| formula | space group | system | method | volume [Å3/atom] | experiment |
|---|---|---|---|---|---|
| cubic Zr3SiO8 | P-43m, no. 215 | +2.4% uniaxial strain along [110] | rigid-ion Morse (force field) | 10.9 | - |
| CuAlO2 | I-42d | +2.4% biaxial strain in the (001) plane | GGA-PBEsol | 11.0 | unstrained CuAlO2 (R-3m): volume = 10.04 Å³/atom (diffraction) |
| CsLaNb2O7 | P4/mmm | +1.5% uniaxial strain along [001] | GGA-PBEsol | 15.5 | unstrained CsLaNb2O7 (P4/mmm): volume = 15.49 Å³/atom (296 K, diffraction) |
| orthorhombic zinc tin oxide ZnSnO2 | Imma, no. 74 | - | PBE+D3(BJ) | 16.8 | - |
| monoclinic ordered Ge0.25Si0.75O2 | C2/m, no. 12 | +1.5% biaxial strain in the (100) plane | GGA-PBEsol | 8.4 | - |
| monoclinic ordered ZnSn0.5Ge0.5O3 | C2/m, no. 12 | - | rigid-ion Morse (force field) | 11.5 | - |
| trigonal indium aluminum gallium phosphide In3AlGa2P6 | P31m, no. 157 | - | GFN1-xTB (tight binding) | 23.9 | - |
| Si3C2Ge | Cm | +0.75% biaxial strain in the (001) plane | GFN1-xTB (tight binding) | 14.7 | - |
| rhombohedral ordered MoS1.5Se0.5 | R3m, no. 160 | - | PBE+D3(BJ) | 17.7 | - |
| rhombohedral Ag4AsF | R-3m, no. 166 | at 2.5 GPa | GGA-PBEsol | 16.2 | - |
| Cd3BiNAs2 | P-6m2 | at 6 GPa | LDA | 23.3 | - |
| In2B2P3Sb | Cmm2 | - | GGA-PBE | 20.2 | - |
| monoclinic ordered Cd0.6Hg0.2Zn0.2Se | Cc, no. 9 | - | GGA-PBEsol | 27.0 | - |
| tetragonal Co-Ni-Al compound CoNiAl2 | P4/mmm, no. 123 | - | GGA-PBEsol | 11.5 | - |
| rhombohedral ordered CdS0.25Se0.25Te0.5 | R3m, no. 160 | - | PET-OMAD-S (machine-learned potential) | 30.2 | - |
| trigonal ordered In0.25Ga0.75S | P3m1, no. 156 | - | PET-OMat-S+D3(BJ) (machine-learned potential) | 22.5 | - |
| Chevrel phase Mo6InS8 | - | -0.75% biaxial strain in the (0001) plane | GGA-PBEsol | 17.8 | - |
| tetragonal ruthenium oxide RuO2 | P42/mnm, no. 136 | -1.2% biaxial strain in the (001) plane | GFN1-xTB (tight binding) | 10.4 | unstrained RuO2 (P42/mnm): volume = 10.46 Å³/atom (diffraction) |
| hexagonal Ag-Al compound AgAl | P-6m2, no. 187 | +1.6% uniaxial strain along [0001] | GGA-PBEsol | 16.4 | unstrained AgAl (R-3m): volume = 17.18 Å³/atom (diffraction) |
| monoclinic ordered WS1.25Se0.75 | Cm, no. 8 | Cm order with 35% unlike pairs | PBE+D3(BJ) | 18.3 | - |
| tetragonal Ni-Hg-Zn compound NiHgZn2 | P4/mmm, no. 123 | - | GGA-PBE | 15.9 | - |
| GaAlAsSb | P3m1 | - | PW91 | 27.0 | - |
| hexagonal Ni-Fe compound NiFe | P-6m2, no. 187 | - | SevenNet-0 (machine-learned potential) | 11.2 | NiFe (P4/mmm): volume = 11.49 Å³/atom (diffraction) |
| monoclinic hafnium titanium vanadium oxide Hf2TiVO8 | Cm, no. 8 | - | GGA-PBEsol | 13.1 | - |